When BiTe in P-3m1 is calculated with vdW-DF-cx, the ΔEf is -0.18 eV atom⁻¹. Measurements on it find a formation enthalpy of -34 kJ/mol (298 K, EMF of concentration cells).
We ran r²SCAN+rVV10 on ordered Cs1.5Na1.5As in R-3m, #166 and found that its ΔEf is -0.47 eV atom⁻¹.